* Mn2FeGe (F-43m): MACE-MPA-0 (machine-learned potential) volume 11.8 Å³ per atom
* SrAl₂Te₂Se₂ (Pnc2, #30): GGA-PBEsol volume 29.0 Å³ per atom
* NiNbVO6 (P1): SevenNet-l3i5 (machine-learned potential) (remark: doubtful) volume 12.1 Å³ per atom
* molybdenum diarsenide (MoAs₂) (C2/m, #12): r²SCAN+D3(BJ) volume 16.7 Å³ per atom [measured: MoAs2 (C2): volume 16.77 Å³/atom (diffraction)]
* ordered Sn₀.₂Ge₀.₈ (R3m, #160), +0.8% strain applied along the [0001] axis: HSE volume 25.4 Å³ per atom
* intermetallic LaTi₂Al₄ (I4/mmm, #139): MACE-MPA-0 (machine-learned potential) volume 19.1 Å³ per atom
* MgAgAs-type TiPtGe, biaxially strained by +3% in the (110) plane: r²SCAN volume 18.1 Å³ per atom
* B₆Ge (R3̄m, #166): GGA-PBEsol volume 9.4 Å³ per atom
* magnesium gallium telluride (MgGa₂Te₄) (P4̄2m, #111): GGA-PBEsol volume 31.4 Å³ per atom
* scandium indium nitride (Sc₄In₂N) (I4/mmm, #139): SOGGA volume 20.0 Å³ per atom
* WSeS (P-6m2), 2 + 2 superlattice: GFN1-xTB (tight binding) (remark: doubtful: it relaxed to a cell whose proportions differ from the given one's by over 8%) volume 17.9 Å³ per atom
* HfNb₂C₂N (P3m1, #156): r²SCAN-L volume 11.5 Å³ per atom